Calculated properties

spinel ZnIn2O4, +2.4% uniaxial strain along [001] | DFT-PBE | density: 6.378 g cm⁻³ | average nearest-neighbor distance: 2.104 Å | minimum first-shell distance around Zn: 2.065 Å | longest Zn–neighbour distance in the first coordination sphere: 2.065 Å | average lateral strain: -0.814 %
trigonal Hg6S3SeTe2 (P3m1) | DFT (LDA) | density: 8.082 g cm⁻³ | average nearest-neighbor distance: 2.582 Å | lattice constant a: 4.284 Å | c lattice constant: 21.12 Å | average distance from the Hg site to its 4 nearest neighbors: 2.634 Å
CaCo2P2 (I4/mmm) | DFT-PBEsol | density: 5.368 g cm⁻³ | average nearest-neighbor distance: 2.360 Å | lattice constant a: 3.800 Å | c lattice constant: 9.422 Å | average distance from the Co site to its 4 nearest neighbors: 2.212 Å [expt.: a = 3.857 Å (270 K, neutron powder diffraction)]
tetragonal ZnSiSb2 (P4/mmm) | DFT-PBEsol | density: 6.746 g cm⁻³ | average nearest-neighbor distance: 2.983 Å | lattice constant a: 3.525 Å | c lattice constant: 6.674 Å | average distance from the Sb site to its 14 nearest neighbors: 3.198 Å
HfZrF8 (P2) | PBE+D3(BJ) | density: 5.561 g cm⁻³ | average nearest-neighbor distance: 2.123 Å | lattice constant a: 4.998 Å | b lattice parameter: 4.986 Å | c lattice constant: 5.630 Å | lattice parameter β (conventional cell): 116.2 deg
trigonal SrV2As2 (P-3m1) | DFT-PBEsol | density: 5.558 g cm⁻³ | average nearest-neighbor distance: 2.582 Å | lattice constant a: 3.939 Å | c lattice constant: 7.545 Å | average distance from the V site to its 4 nearest neighbors: 2.470 Å
rhombohedral Li2NbBiO6 (R3), R3 order with 50% unlike pairs | DFT-PBEsol | density: 5.769 g cm⁻³ | average nearest-neighbor distance: 1.965 Å | lattice constant a: 5.322 Å | c lattice constant: 28.99 Å
rhombohedral Ba2LaSbO6 (R-3) | DFT-PBE | density: 6.348 g cm⁻³ | average nearest-neighbor distance: 2.212 Å | lattice constant a: 6.185 Å | c lattice constant: 14.96 Å | average distance from the La site to its 6 nearest neighbors: 2.376 Å
rhombohedral Sc2In2GaN5 (R3m) | DFT-PBEsol | density: 6.699 g cm⁻³ | average nearest-neighbor distance: 2.233 Å | lattice constant a: 3.190 Å | c lattice constant: 38.75 Å | average distance from the Ga site to its 6 nearest neighbors: 2.180 Å
WNbSi4 (C2/m) | DFT (LDA) | density: 7.869 g cm⁻³ | average nearest-neighbor distance: 2.618 Å | lattice constant a: 8.566 Å | b lattice parameter: 3.213 Å | c lattice constant: 6.433 Å | lattice parameter β (conventional cell): 111.9 deg
Zr6CP5 (C2/m) | DFT-PBEsol | density: 5.763 g cm⁻³ | average nearest-neighbor distance: 2.461 Å | lattice constant a: 6.320 Å | b lattice parameter: 10.91 Å | c lattice constant: 6.327 Å | lattice parameter β (conventional cell): 109.4 deg
SiI3 (C2/m) | r2SCAN+D3(BJ) | density: 4.035 g cm⁻³ | average nearest-neighbor distance: 2.416 Å | lattice constant a: 7.205 Å | b lattice parameter: 12.45 Å | c lattice constant: 7.879 Å | lattice parameter β (conventional cell): 107.8 deg